Calculated properties

With PET-OMAD-S (machine-learned potential), we obtain for rocksalt CdSe a bulk modulus of 66 GPa. Experimentally, it has a bulk modulus of 74 GPa (6-coordinate, high-pressure phase).
Calculations on Hf3V3C4 (P3m1, No. 156) with PBE (remark: doubtful: it includes the strain energy of another functional's geometry) yield a formation energy of -0.51 eV/atom.
Calculations on WBiI (P-6m2, No. 187) with MACE-MPA-0 (machine-learned potential) (remark: doubtful: it includes the strain energy of another functional's geometry) yield a formation energy of 0.58 eV/atom.
Calculations on ordered W0.5Mo0.5S2 (P-6m2, No. 187) (+1.2% biaxial strain in the (0001) plane) with vdW-DF yield a hole mass (harmonic mean over directions) of 0.795 m_e, an energy relative to the unstrained cell of 4.356 meV/atom and a mean in-plane stress, positive in tension of 2.897 GPa.
With PBEsol, we obtain for Al4Sb3As (Amm2) (+1.6% biaxial strain in the (001) plane) a calculated band gap of 0.32 eV.
Calculations on tausonite (SrTiO3) (-4.5% biaxial strain in the (111) plane, other dimensions held) with GLLB-SC yield a calculated band gap of 4.06 eV. Experiment gives unstrained SrTiO3 (Pm-3m) a band gap of 3.2 eV (298 K).
Calculations on Co3Al4 (C2/m) with PBEsol yield a density of 4.908 g/cm³, a mean distance to the nearest neighbour of 2.375 Å, a lattice constant a of 11.07 Å, a lattice constant b of 3.865 Å, a lattice constant c of 4.783 Å and a β of the conventional cell of 109.7 °.
Calculations on Mn2CuAuIn8 (P422, No. 89) (-2% uniaxial strain along [110]) with PBE yield a mean transverse strain of 0.648 %.
With PET-MAD-S 1.6 (machine-learned potential), we obtain for a sheet of NbS2 (remark: without LO-TO splitting) a highest zone-center phonon frequency of 409 cm-1.
With r2SCAN, we obtain for SrC2N2S2 (C2/c, No. 15) (-3% biaxial strain in the (001) plane) a volume of 18.4 Å³/atom. As measured, unstrained SrC2N2S2 (C2/c) has a volume of 19.12 Å³/atom (diffraction).
Calculations on MgAl2O4 spinel (-1% biaxial strain in the (001) plane) with PET-OMat-S (machine-learned potential) yield an energy relative to the unstrained cell of 1.636 meV/atom and a mean in-plane stress, positive in tension of -2.668 GPa.
With PBE+D3(BJ), we obtain for a nanosheet of SnBiSbTe4 an electron affinity of 4.18 eV.
Calculations on InPbS2 (P4/mmm, No. 123) with revPBE+D3(BJ) yield a calculated band gap of 0.00 eV.
Calculations on TaNbC2 (P-6) (at 2 GPa) with PBE yield a density of states within about 0.4 eV of the Fermi level of 0.577 states/eV per atom.
With PBEsol0, we obtain for SnGeO4 (Cmmm) a calculated band gap of 3.44 eV.
Calculations on Co2AlPb2 (P-3m1, No. 164) (+1% biaxial strain in the (0001) plane) with LDA yield a lattice constant a of 4.032 Å, a density of 10.20 g/cm³, a mean distance to the nearest neighbour of 2.515 Å, a shortest distance from Al to its first shell of neighbours of 2.413 Å, a longest distance from Al to its first shell of neighbours of 2.413 Å and a strain normal to the (0001) plane of -1.511 %.